Simulation summary

## NiCu3 (space group P4/mmm), neutral vacant nickel site (VNi), 32-atom host supercell, Ni-rich regime
r2SCAN+rVV10 results
E_f: 1.28 eV

## VTe2H (space group R3m)
HSE06+D3 results
theoretical lowest direct band-gap energy E_dir: 1.768 eV

## La3Pd2Sn4 (010) surface (space group C2/m), 4.7 Å thick film
PBEsol results
γ_surf: 0.98 J m-2

## BaNiCu2 (space group R-3m), (11-20) surface, 8.3 Å film
vdW-DF3-opt1 results
workfunction: 3.08 eV

## Li3PSO3 (space group Cm)
PBEsol results
remark: doubtful
directional harmonic mean hole mass ⟨1/mh*⟩⁻¹: 2.084 m0

## Sn2Si5Ge7 (space group P1)
HSE06 results
theoretical largest gap near EF: 0.873 eV
theoretical electronic gap between occupied and empty levels: 0.873 eV

## Mg2SSe (010) surface (space group Pmmn), 21.3 Å thick film
HSE06 results
theoretical bandgap: 2.82 eV

## LiInS2 (space group Pna21), (100) surface, 13.8 Å film
r2SCAN results
electron affinity (EA): 4.01 eV

## MoW2Ge3Si3 (space group Amm2)
N12 results
mean density of states in a window of roughly ±0.4 eV centred on EF: 0.195 states/eV per atom

## Co2N (100) surface (space group Pnnm), 10.6 Å thick film
PBEsol results
theoretical bandgap: 0.00 eV

## GaAl2PSb2 (space group Imm2)
MS-PBEl results
directional harmonic mean hole mass ⟨1/mh*⟩⁻¹: 0.188 m0

## TaNb4 (space group I4/m)
r2SCAN+SOC results
mean atomic volume: 18.0 Å³ per atom

## Heusler HoCu2In
HSE06 results
mean density of states in a window of roughly ±0.2 eV centred on EF: 1.466 states/eV per atom
spin polarization near the Fermi level: -74.12 %
largest atomic spin magnetic moment: 3.422 μ_B

## Tl2CO3 (space group C2/m), (001) surface, 6.4 Å film
TM results
valence band maximum below the vacuum level: 5.34 eV

## Eu2PBr (space group R-3m)
r2SCAN results
mean atomic volume: 28.8 Å³ per atom
lab value: volume = 30.39 Å³/atom (diffraction)

## V6IrGa (space group Pm-3), neutral Ga vacancy, 32-atom cell
PBEsol results
mean density of states in a window of roughly ±0.4 eV centred on EF: 1.012 states/eV per atom

## Ca2VO4 (space group Pbam)
TASK results
largest atomic spin magnetic moment: 1.123 μ_B

## Sn2OFBr (space group Cmme), (110) surface, 5.1 Å film
HISS results
remark: doubtful: it includes the strain energy of another functional's geometry
γ_surf: 0.05 J m-2

## HfZrNb2N4 (space group P3m1), tungsten-for-niobium substitution (WNb) (site 1 of 2), 1 of 8 replaced
MACE-MPA-0 (machine-learned potential) results
substitution energy: 2.35 eV

## V4N3, slab model of the (100) surface, thickness ~8 Å, Cr replacing the outermost V atoms
PBEsol results
remark: doubtful
average nearest-neighbor distance: 1.919 angstrom
distance between the outermost atomic planes: 6.420 angstrom
distance from a substituted site to the nearest host atom in the film: 1.852 angstrom

## Sc4Pt2AgZn (space group R-3m), (11-20) surface, 4.7 Å film
HISS results
theoretical bandgap: 0.00 eV

## Y2PTe (space group R-3m), neutral vacant phosphorus site (VP), 28-atom simulation cell, with respect to the elemental phases
GAM results
remark: doubtful: it includes the strain energy of another functional's geometry
E_f: 2.94 eV

## Ga4BNP4 (010) surface (space group Cm), 3.6 Å thick film
HSE03 results
valence band maximum below the vacuum level: 5.92 eV

## Lu4Te3S3O (space group C2)
LDA results
theoretical bandgap: 1.00 eV